Task: estimate the HSE06@PBE result for monoclinic diindium trioxide in C2/m (+2% biaxial strain in the (100) plane).
Answer: calculated min. direct gap 2.345 eV
As measured, unstrained In2O3 (Ia-3) has an optical gap of 3.7 eV.

Q: What does PET-MAD-S 1.6 (machine-learned potential) give for trigonal GaAl2 in P-3m1?
A: The formation energy from the elements is 0.05 eV/atom.

Q: What does optB88-vdW give for rhombohedral ZrSiC2 in R3m?
A: The calculated electronic band gap is 1.00 eV.

Q: What does PET-OMat-S (machine-learned potential) give for monoclinic MgZnSn2O6 in Cm?
A: The average volume per atom is 14.4 Å³ per atom.

Task: estimate the GGA-PBEsol result for tetragonal nickel disilicide in I4/mcm (+0.8% biaxial strain in the (001) plane).
Answer: average volume per atom 12.4 Å³ per atom
Measurements on unstrained NiSi2 (Fm-3m) find a volume of 13.17 Å³/atom (diffraction).

Task: estimate the LDA result for PbCaVO4 in I4mm.
Answer: calculated density 7.095 g/cm3, average nearest-neighbor distance ⟨dNN⟩ 2.033 angstrom, lattice constant a 3.706 angstrom, c lattice constant 12.34 angstrom and Pb-site bond length averaged over the 9 nearest neighbours 2.634 angstrom

Task: estimate the GGA-PBEsol result for trigonal InGaAlSb3 in P3m1 (+1.2% uniaxial strain along [11-20]).
Answer: ΔE vs. the undeformed cell 0.674 meV per atom and applied uniaxial stress (σ > 0 for tension) 0.699 GPa

Q: What does r²SCAN0 give for Sc2Zr2O7 in Fd-3m?
A: The calculated electronic band gap is 4.25 eV.

Task: estimate the r²SCAN+D3(BJ) result for CuAu-ordered Ga2PAs.
Answer: calculated electronic band gap 1.52 eV
Measurements on Ga2PAs (alloy, F-43m) find a band gap of 2.0 eV (300 K).

Q: What does r²SCAN give for monoclinic SrNb2C2 in P2/m (-1% biaxial strain in the (010) plane)?
A: The lattice constant a is 4.981 angstrom, the unit cell dimension b is 3.288 angstrom, the c lattice constant is 5.745 angstrom, the calculated density is 5.695 g/cm3, the average nearest-neighbor distance ⟨dNN⟩ is 2.204 angstrom and the minimum distance from C to its nearest neighbors is 1.992 angstrom.

Task: estimate the GGA-PBEsol result for tetragonal SnSi4C5 in I-4m2.
Answer: θD^el 881.1 K

Q: What does GGA-PBEsol give for hexagonal barium zirconium trisulfide in P63/mmc?
A: The lattice constant a is 6.763 angstrom, the c lattice constant is 6.144 angstrom, the calculated density is 4.431 g/cm3 and the average nearest-neighbor distance ⟨dNN⟩ is 2.709 angstrom.

Task: estimate the r²SCAN result for orthorhombic iron(III) oxyfluoride in Pmn21 (-2.4% biaxial strain in the (001) plane).
Answer: lattice constant a 2.941 angstrom, unit cell dimension b 4.520 angstrom, c lattice constant 4.816 angstrom, calculated density 4.713 g/cm3, average nearest-neighbor distance ⟨dNN⟩ 1.922 angstrom and minimum distance from O to its nearest neighbors 1.847 angstrom
As measured, unstrained FeOF (rutile, P42/mnm) has a density of 4.56 g/cm³ (X-ray density, X-ray cell).

Q: What does GGA-PBE give for cubic Ca2AuAg in Fm-3m?
A: The frequency of the lowest Γ-point optical mode (negative values denote imaginary frequencies) is 48.39 cm-1.

Task: estimate the r²SCAN+rVV10 result for monoclinic Sn2Si4C5Ge in Cm (+4.5% shear strain between [010] and [100]).
Answer: calculated electronic band gap 0.23 eV

Task: estimate the GGA-PBEsol result for tetragonal Zr3HfO8 in P-4m2 (+1% biaxial strain in the (001) plane).
Answer: out-of-plane strain ε⊥ for the (001) orientation -0.397 %

Task: estimate the LDA (VWN) result for monoclinic CrTaTe4 in P2/m (spins ferromagnetic).
Answer: near-Fermi-level density of states (DOS, window half-width ≈ 0.4 eV) 0.509 states/eV per atom, spin polarization around the Fermi energy 6.48 % and maximum site-projected spin moment 2.569 μB

Task: estimate the GGA-PBEsol result for tetragonal yttrium orthotantalate in P-4m2 (at 1.5 GPa).
Answer: lattice constant a 3.548 angstrom, c lattice constant 5.300 angstrom, calculated density 8.312 g/cm3, average nearest-neighbor distance ⟨dNN⟩ 2.096 angstrom, minimum distance from Ta to its nearest neighbors 2.024 angstrom and maximum first-shell bond length around tantalum 2.261 angstrom
When YTaO4 (phase not stated) at ambient pressure is measured, the density is 7.5 g/cm³ (Nb-activated phosphor).

Q: What does GGA-PBE give for tetragonal LaBa2NbO6 in P4/mmm?
A: The average volume per atom is 17.0 Å³ per atom.
As measured, LaBa2NbO6 (C2/m) has a volume of 15.61 Å³/atom (300 K, diffraction).

Task: estimate the GGA-PBEsol result for SbGa5As6 in P31m.
Answer: calculated density 5.253 g/cm3, average nearest-neighbor distance ⟨dNN⟩ 2.470 angstrom, lattice constant a 7.139 angstrom, c lattice constant 6.588 angstrom and Sb-site bond length averaged over the 4 nearest neighbours 2.784 angstrom

Q: What does revPBE give for Na3Li3P2 in P3m1?
A: The calculated electronic band gap is 1.17 eV.

Task: estimate the GGA-PBE result for rhombohedral Ru4Ge3Si in R3.
Answer: formation energy from the elements -0.34 eV/atom

Q: What does PET-OMat-S (machine-learned potential) give for Fe4P in P-43m?
A: The frequency of the lowest Γ-point optical mode (negative values denote imaginary frequencies) is -70.37 cm-1.

Task: estimate the r²SCAN result for tetragonal LiLaV2O7 in I-4m2 (+3% uniaxial strain along [110], other dimensions held) (remark: doubtful).
Answer: hole effective mass (harmonic mean over directions) 1.487 mₑ